{"compound": "galena (PbS)", "method": "GW (G0W0@LDA)", "computed bandgap energy [eV]": 0.87, "experiment": "band gap = 0.42 eV (NaCl type)"}
{"compound": "stibnite-type Bi₂S₃", "method": "HSE06@PBE", "computed bandgap energy [eV]": 1.77, "experiment": "band gap = 1.3 eV (orthorhombic)"}
{"compound": "Li₂Al₂SiGe₃O₁₂", "space_group": "P1, #1", "method": "HSE06@PBE", "computed bandgap energy [eV]": 5.47}
{"compound": "beta-quartz GeO₂", "method": "DFT-PBE", "computed bandgap energy [eV]": 3.23, "experiment": "GeO2 (rutile, P42/mnm): band gap = 4.68 eV (10 K, optical absorption)"}
{"compound": "chalcopyrite ZnGeAs₂", "space_group": "I4̄2d, #122", "system": "-1.5% biaxial strain parallel to (110), zero out-of-plane strain", "method": "PBE+D3(BJ)", "computed bandgap energy [eV]": 0.18, "experiment": "unstrained ZnGeAs2 (chalcopyrite, I-42d): band gap = 1.15 eV (at Γ)"}
{"compound": "AuBiSn2", "space_group": "P-3m1", "method": "DFT-PBE", "computed bandgap energy [eV]": 0.00}
{"compound": "cubic perovskite SrSnO₃", "method": "hybrid DFT (HSE06)", "computed bandgap energy [eV]": 2.62, "experiment": "SrSnO3 (Pnma): optical gap = 3.88 eV (298 K, direct allowed, undoped sample, UV-visible absorption)"}
{"compound": "NiAu", "space_group": "R-3m", "system": "-3% biaxial strain in the (0001) plane", "method": "revPBE", "computed bandgap energy [eV]": 0.00}
{"compound": "Li", "space_group": "Fm-3m", "method": "DFT (LDA)", "computed bandgap energy [eV]": 0.00, "experiment": "Li (phase not stated): band gap = 0 eV (a metal, no gap)"}
{"compound": "ScInN2", "space_group": "R-3m", "system": "+1.6% biaxial strain in the (0001) plane", "method": "HSE03", "computed bandgap energy [eV]": 2.96}
{"compound": "TiGeO₄", "space_group": "Cmmm, #65", "method": "DFT-PBEsol", "computed bandgap energy [eV]": 1.15}
{"compound": "NaInGeS₄", "space_group": "P6₃, #173", "system": "at 4 GPa", "method": "DFT (LDA)", "computed bandgap energy [eV]": 1.13}
{"compound": "Ba2ZrTiO6", "space_group": "Fm-3m", "method": "hybrid DFT (HSE06)", "computed bandgap energy [eV]": 3.86, "experiment": "Ba2ZrTiO6 (alloy, Pm-3m): band gap = 3.3 eV (diffuse reflectance)"}
{"compound": "Co3Ni2Si10", "space_group": "C2/m", "system": "-1% uniaxial strain along [010]", "method": "DFT-PBE", "computed bandgap energy [eV]": 0.00}
{"compound": "intermetallic Pt₃In", "space_group": "Pm3̄m, #221", "system": "fixed Pt₃Ag cell", "method": "RPBE", "computed bandgap energy [eV]": 0.00, "experiment": "unstrained Pt3In (Cu3Au type, Pm-3m): band gap = 0 eV (a metal, no gap)"}
{"compound": "osmium silicide Os₂Si₃", "space_group": "Pbcn, #60", "system": "biaxial ε∥ = +3%, (001) plane", "method": "PBE0@PBE", "computed bandgap energy [eV]": 2.47, "experiment": "unstrained Os2Si3 (Ru2Si3 type, orthorhombic, Pbcn): band gap = 2.3 eV (300 K, direct)"}